* demicheleite-(I) (BiSI) (No. 62): PBE+D3(BJ) lattice parameter a 8.457 Å, unit cell dimension b 4.158 Å, unit-cell parameter c 10.19 Å, theoretical density 6.821 g/cm³, mean nearest-neighbour distance 2.822 Å, minimum first-shell coordination distance d_min of I 3.219 Å; vs lab value: a = 8.513, b = 4.176, c = 10.262 Å (powder X-ray diffraction, on the paper's own axes), density = 6.87 g/cm³ (298 K, X-ray)
* ordered Cs0.5K0.5Br0.5I0.5 (No. 99): DFT (PBEsol) lattice parameter a 4.998 Å, unit-cell parameter c 7.470 Å, theoretical density 3.371 g/cm³, mean nearest-neighbour distance 3.415 Å, minimum first-shell coordination distance d_min of Cs 3.542 Å, d_max from Cs to its first coordination shell 3.747 Å